* cubic palladium diantimonide [Fm-3m]: DFT-r2SCAN D_calc 8.11 g/cm^3, atomisation energy per atom 3.29 eV per atom, density of states at the Fermi level 0.281 per eV per atom [measured: PdSb2 (pyrite, Pa-3): density = 8.625 g/cm³ (298 K)]
* monoclinic Tl2ZnBr4 [P21]: DFT-r2SCAN D_calc 5.59 g/cm^3, atomisation energy per atom 2.60 eV per atom
* monoclinic SrCa7Pd2 [C2/m]: DFT-r2SCAN D_calc 2.74 g/cm^3, energy above the convex hull of competing phases 31 meV atom⁻¹, atomisation energy per atom 2.77 eV per atom, density of states at the Fermi level 0.60 per eV per atom
* monoclinic Li4CaSn4Te7 [P21/m]: r2SCAN+rVV10 D_calc 5.23 g/cm^3, energy above the convex hull of competing phases 19 meV atom⁻¹, atomisation energy per atom 3.31 eV per atom
* rhombohedral Zn3Al2Te6 [R3]: r2SCAN's bands fitted to HSE06's (with spin-orbit coupling) HSE06+SOC band gap of the bands used 2.24 eV
* tetragonal Lu2Pd2Pb [P4/mbm]: DFT-r2SCAN mean atomic volume 21.3 Å^3/atom [measured: volume = 21.07 Å³/atom (diffraction)]
* tetragonal CsKNa2Te2 [P4mm]: r2SCAN+rVV10 net spin moment 0.00 μB per atom
* orthorhombic RbAu2NbS4 [I222]: r2SCAN+rVV10 mean atomic volume 26.3 Å^3/atom
* rhombohedral HfTa3C4 [R-3m]: DFT-PBEsol minimum eigenvalue of the electron-phonon resistivity tensor ρe-ph at 300 K 20.30 uOhm cm, resistivity anisotropy ρ_max/ρ_min 1.04, ρ(300 K) for 8 nm × 8 nm wire 33.6 uOhm cm
* tetragonal HZO [I-4m2]: DFT-r2SCAN D_calc 6.51 g/cm^3, atomisation energy per atom 7.63 eV per atom
* rhombohedral Cs2NaI [R-3m]: DFT-HSE06 computed energy gap 0.00 eV
* tetragonal ZnSi5P4 [I4/m], wavelength: 532, thickness: 10: DFT-PBEsol chroma in the L*a*b* color space 3, solar absorptance αs (flat surface) 26 %, visible light transmission (VLT) at 10 nm film thickness 7 %, hyperbolic window width ΔE 0.00 eV, polarization-dependent reflectance difference (532 nm) 1 points
* tetragonal HoAu4 [I4/m]: DFT-r2SCAN (remark: 4f moments left out) net spin moment 0.00 μB per atom
* monoclinic Cd5Te4Cl2 [C2/c]: r2SCAN+rVV10 net spin moment 0.00 μB per atom
* trigonal Ca2Hg2Po [P-3m1]: r2SCAN, from the Fermi surface mean plasma frequency 2.75 eV
* orthorhombic GeSb2 [Pnma]: DFT-r2SCAN D_calc 5.39 g/cm^3, atomisation energy per atom 2.91 eV per atom
* orthorhombic BaNdO(BO3) [Amm2]: DFT-r2SCAN mean atomic volume 15.3 Å^3/atom
* orthorhombic Cd2BeO3 [Cmc21]: DFT-HSE06 computed lowest direct bandgap 2.41 eV, D_calc 6.47 g/cm^3, energy above the convex hull of competing phases 60 meV atom⁻¹
* rhombohedral GaSbO3 [R3m]: DFT-r2SCAN D_calc 6.29 g/cm^3, energy above the convex hull of competing phases 111 meV atom⁻¹, atomisation energy per atom 4.42 eV per atom
* rhombohedral DyMg5CuAg3 [R3m]: DFT-PBEsol average linear CTE at 300 K from full quasi-harmonic PBEsol calculations 23.3 10⁻⁶/K, degree of compensation of positive thermal expansion by NTE modes at T = 300 K, calculated with PBEsol 0.0 %, mean linear CTE mismatch vs 21 × 10⁻⁶/K at 300 K (PBEsol) 0.4 10⁻⁶/K
* hexagonal ScIrSn [P-62m]: r2SCAN, for the best-conducting or the mean polarisation lowest plasmon energy for the most conductive or the average polarisation 1.38 eV
* La2Ni4GeP3 [P4mm]: DFT-r2SCAN D_calc 7.08 g/cm^3, energy above the convex hull of competing phases 34 meV atom⁻¹, atomisation energy per atom 5.03 eV per atom, density of states at the Fermi level 0.46 per eV per atom
* Na5Si(PO4)3 [R32]: DFT-PBEsol net spin moment 0.00 μB per atom
* KSr3Cu4 [P-6m2]: DFT-r2SCAN electrical resistivity at 300 K 11.2 uOhm cm